DFT results

| crystal | space group | case | measured | theory | atomic volume [Å3/atom] |
|---|---|---|---|---|---|
| tetragonal EuMoO₄ | I4₁/a, #88 | - | - | r2SCAN+U+rVV10 | 13.4 |
| cubic Fe₆₄SnSi₆₃ | Pm3̄m, #221 | - | - | r2SCAN meta-GGA | 10.2 |
| TaRhP | Pnma | - | - | r2SCAN meta-GGA | 14.1 |
| triclinic Ti₉O₁₇ | P1̄, #2 | - | volume = 10.45 Å³/atom (diffraction) | r2SCAN+U | 10.6 |
| hexagonal ZrNbNi₆ | P6̄m2, #187 | - | - | DFT (PBEsol) | 12.2 |
| Ta2TeS3 | P3m1 | - | - | r2SCAN meta-GGA | 22.4 |
| monoclinic Sc₈CoCu₂ | C2/m, #12 | - | - | r2SCAN meta-GGA | 20.0 |
| rhombohedral Dy₃Se₂ | R3̄m, #166 | - | - | r2SCAN+rVV10 | 25.8 |
| YFe2Ge2 | I4/mmm | - | - | r2SCAN meta-GGA | 16.7 |
| ZnSnAs2 | P-4m2 | - | ZnSnAs2 (I-42d): volume = 25.04 Å³/atom (diffraction) | r2SCAN+rVV10 | 24.9 |
| cubic Pr₂Pd₂₁P₆ | Fm3̄m, #225 | - | - | r2SCAN meta-GGA | 15.6 |
| CaCuBi | P63/mmc | - | - | r2SCAN meta-GGA | 24.8 |
| orthorhombic SrYScTe₄ | Pnma, #62 | - | - | r2SCAN meta-GGA | 32.9 |
| Sc2Ni2Ge3 | Cmcm | - | - | r2SCAN meta-GGA | 15.7 |
| orthorhombic Ca₂Ir₂Zn | Immm, #71 | - | - | r2SCAN meta-GGA | 20.4 |
| Cu16Hg8AuSi7Te24S8 | P1 | - | - | r2SCAN+rVV10 | 25.3 |
| orthorhombic ScCoSn | Pnma, #62 | - | - | r2SCAN meta-GGA | 18.6 |
| Lu3CuO6 | P-1 | - | - | r2SCAN+U | 12.2 |
| hexagonal ordered TaGa₀.₅Al₀.₅ | P6₃/mmc, #194 | no spin | - | r2SCAN meta-GGA | 17.9 |
| tetragonal NbZnAl₂ | P4/mmm, #123 | - | - | r2SCAN+rVV10 | 15.2 |
| monoclinic Hg₂CdTe₃ | Cc, #9 | - | - | r2SCAN+rVV10 | 34.7 |
| orthorhombic PtSi | Pnma, #62 | - | volume = 14.79 Å³/atom (diffraction) | r2SCAN+rVV10 | 14.9 |
| trigonal Cs₂HfF₆ | P3̄m1, #164 | - | volume = 19.65 Å³/atom (diffraction) | r2SCAN+rVV10 | 18.8 |
| Y5Zn2Bi | I4/mcm | - | - | r2SCAN+rVV10 | 26.5 |